When tetragonal WVGe (P4/nmm, No. 129) is calculated with GGA-PBEsol, the atomic volume is 15.1 Å³ per atom.
We ran BEEF-vdW on MnRh2Cd4 (P4/mmm) and found that its atomic volume is 19.7 Å³ per atom.
When HgSnAs2 (Cm) is calculated with SevenNet-0 (machine-learned potential), the atomic volume is 30.2 Å³ per atom.
We ran HSE06+D3(BJ) on NbS2 (R-3m) (+4.5% uniaxial strain along [1-100]) and found that its atomic volume is 18.9 Å³ per atom.
When tetragonal ordered Ta0.625Nb0.375 (P4/mmm, No. 123) (under biaxial strain of -0.75% in the (001) plane) is calculated with GGA-PBEsol, the atomic volume is 17.5 Å³ per atom.
When tetragonal SnSi3C2Ge2 (P-4m2, No. 115) is calculated with GFN1-xTB (tight binding), the atomic volume is 16.1 Å³ per atom.
When rhombohedral Be2KBO3F2 (R32, No. 155) (initial structure: C2) is calculated with GGA-PBEsol, the atomic volume is 11.8 Å³ per atom. Measurements on it find a volume of 11.78 Å³/atom (diffraction).
We ran vdW-DF2 on tetragonal W3S2 (I4/mmm, No. 139) and found that its atomic volume is 18.4 Å³ per atom.
We ran vdW-DF3-opt2 on rock-salt cadmium oxide (under uniaxial strain of -3% in the [001] direction) and found that its atomic volume is 13.2 Å³ per atom. In the lab, unstrained CdO (Fm-3m) shows a volume of 12.95 Å³/atom (diffraction).
We ran r²SCAN on monoclinic GaInMg5Ca (C2/c, No. 15) (remark: doubtful: the k-mesh, or the interpolation on it, may be too coarse) and found that its atomic volume is 23.6 Å³ per atom.
When hexagonal Al3B5N8 (P-6m2, No. 187) (at a pressure of 2 GPa) is calculated with MACE-MPA-0+D3(BJ) (machine-learned potential), the atomic volume is 10.7 Å³ per atom.
We ran r²SCAN on orthorhombic Pb2SnTeO4Br2 (Amm2, No. 38) (under biaxial strain of -2.4% in the (100) plane) and found that its atomic volume is 19.6 Å³ per atom.
We ran r²SCAN on orthorhombic Cu2Rb2STe (Amm2, No. 38) and found that its atomic volume is 34.4 Å³ per atom.
We ran SevenNet-l3i5 (machine-learned potential) on monoclinic Ag2SrSe2 (C2/c, No. 15) and found that its atomic volume is 25.9 Å³ per atom.
When trigonal Mo2Ta2CN3 (P3m1, No. 156) (under uniaxial strain of +0.5% in the [0001] direction) is calculated with PET-MAD-S 1.6 (machine-learned potential), the atomic volume is 10.6 Å³ per atom.
When rock-salt zinc oxide (Fm-3m, No. 225) (under uniaxial strain of +1.5% in the [001] direction) is calculated with LDA+U, the atomic volume is 8.9 Å³ per atom. When unstrained ZnO (P63mc) is measured, the volume is 11.80 Å³/atom (diffraction).